Within OFR2, Zn4Pt4Rh3IrSc4 in P-43m, #215 (remark: doubtful: it includes the strain energy of another functional's geometry) is found to have a formation energy referenced to the F-43m phases of ScRhPtZn and ScIrPtZn of 0.136 meV per atom.

Within r2SCAN+SOC, Sc4AgZn5 in P4/mmm (remark: doubtful: it includes the strain energy of another functional's geometry) is found to have a formation energy from the elements of -0.34 eV/atom.

Within HISS, Ag2BiO3 in Pnn2 (remark: doubtful) is found to have a calculated maximum bandgap in the neighbourhood of the Fermi energy of 1.963 eV. When it is measured, the band gap is 1.25 eV (orthorhombic Pnn2, ceramic, spectroscopic ellipsometry).

Within SG4, Ti3MoIr2 in Cmmm is found to have a density of electronic states g(E) within roughly 0.2 eV on either side of the Fermi level of 0.433 states/eV per atom.

Within MS-B86bl, In2Al3GaTe5Se in Cm is found to have an electron band mass of 0.29 m0.

Within r2SCAN+D3(BJ), Pb_Te (6-fold site) in Te4O9 in R-3, #148 (1 in every 8 substituted) is found to have a unit-cell edge length a of 9.445 Å, a unit-cell parameter c of 14.41 Å, a mean dopant–neighbour distance over the 6 closest atoms of 2.167 Å and a relative change in volume per atom of 2.243 %.

Within r2SCAN, the In2Cu3Pd4 (010) surface in C2/m, #12 (8.1 Å thick) is found to have a density of electronic states g(E) within roughly 0.2 eV on either side of the Fermi level of 0.401 states/eV per atom.

AlGa6As7 in I-4m2, #119 was studied in HSE06, where its calculated maximum bandgap in the neighbourhood of the Fermi energy equals 1.460 eV and its calculated E_gap (HOMO-LUMO) equals 1.460 eV.

Au_Bi⁰ in Bi2AuPd3Sb6 in R-3, #148 (vs. pure elements, 48 atoms/cell) was studied in r2SCAN, where its defect formation energy equals 0.61 eV.

Within PBEsol, the GaPt2Fe (100) surface in I4/mmm, #139 (5.8 Å thick) is found to have a workfunction of 5.02 eV.

A sheet of Mo2S2SeTe in Pm, #6 (1L) was studied in LDA (remark: doubtful), where its conduction band minimum below the vacuum level equals 4.04 eV.

the In2GeSTe2 (110) surface in I4mm, #107 (8.9 Å thick) was studied in LDA (remark: doubtful: the cell's symmetry or starting geometry may have kept it from a lower structure), where its workfunction equals 4.60 eV.

Within HSE06, the Ga3MnY2 (10-10) surface in P63/mmc, #194 (9.5 Å thick) is found to have a calculated band gap of 0.00 eV.

Within LDA, V5Se4 in I4/m, #87 is found to have a density of electronic states g(E) within roughly 0.4 eV on either side of the Fermi level of 0.785 states/eV per atom.

Within r2SCAN, the ScYN2 (110) surface in I41/amd, #141 (6.6 Å thick) is found to have a γ_surf of 2.21 J/m².

Within rev-vdW-DF2, Ti2Rh5Si in Pbam is found to have a density of electronic states g(E) within roughly 0.4 eV on either side of the Fermi level of 0.411 states/eV per atom.

The (010) surface of Ti5VRh6 in Immm (10.3 Å film) was studied in PBEsol, where its workfunction equals 4.42 eV.

The (010) surface of K2W2O7 in P21/c (6.9 Å film) was studied in HSE12s, where its calculated band gap equals 3.90 eV.

Within r2SCAN, Mg_Na in monoclinic NaOH in P21/m, #11 (1 in every 8 substituted) is found to have a unit-cell edge length a of 3.303 Å, a unit cell dimension b of 3.307 Å, a unit-cell parameter c of 7.227 Å, a mean dopant–neighbour distance over the 11 closest atoms of 2.433 Å and a relative change in volume per atom of 24.73 %.

Tantalum-site vanadium in RhTa2C in R-3m, #166 (1 in every 14 substituted) was studied in r2SCAN+SOC, where its density of electronic states g(E) within roughly 0.4 eV on either side of the Fermi level equals 0.521 states/eV per atom.

Ru_Mn (site 1 of 3) in Mn5Li7O12 in P2/m, #10 (1 in every 10 substituted) was studied in LDA (remark: doubtful: it includes the strain energy of another functional's geometry), where its substitution energy equals 2.22 eV.

Cu3PtCo3 in R3m, #160 was studied in PBEsol, where its density of electronic states g(E) within roughly 0.2 eV on either side of the Fermi level equals 0.985 states/eV per atom, its spin polarization around the Fermi energy equals -66.81 % and its largest local spin magnetic moment μ_spin equals 1.715 μB.

Sb substituting for Fe (next to 8 Fe) in Fe3Al in Fm-3m (1 in 24) was studied in PBEsol, where its unit-cell edge length a equals 5.690 Å, its mean dopant–neighbour distance over the 8 closest atoms equals 2.518 Å and its relative change in volume per atom equals 1.694 %.

Pd2PtHf in I4/mmm, #139 was studied in PET-OMat-S (machine-learned potential), where its softest optical mode frequency at q = 0 (negative if unstable) equals 103.4 cm-1.

Within PET-MAD-S 1.6 (machine-learned potential), SnCa2Sb2 in C2/m, #12 is found to have an average volume per atom of 29.5 A^3/atom.

V_Ru⁰ (site 1 of 2) in Al16Ru7Ti6 in Fm-3m, #225 (29-atom supercell) was studied in PBEsol, where its density of electronic states g(E) within roughly 0.4 eV on either side of the Fermi level equals 0.725 states/eV per atom.

The (100) surface of BaAl2S4 in P4/nbm (11.5 Å film) was studied in r2SCAN+SOC, where its ionisation energy equals 6.42 eV.

Nb5Pt3O in P63/mcm was studied in LAK, where its density of electronic states g(E) within roughly 0.4 eV on either side of the Fermi level equals 0.675 states/eV per atom.

the AlZnIr2 (110) surface in Fm-3m, #225 (8.5 Å thick) was studied in PBEsol, where its density of electronic states g(E) within roughly 0.2 eV on either side of the Fermi level equals 0.582 states/eV per atom.

Within HISS, CoRu2PtNi3 in Imm2 is found to have a total magnetic moment per atom of 1.30 μB per atom.

Bi_Te (4-fold site) in Sc4GeTe4 in C2/m, #12 (1 in every 24 substituted) was studied in r2SCAN+SOC, where its density of electronic states g(E) within roughly 0.4 eV on either side of the Fermi level equals 0.166 states/eV per atom.

Within PBEsol, Bi2ScAg2Li in C2/m, #12 is found to have an average volume per atom of 21.6 A^3/atom.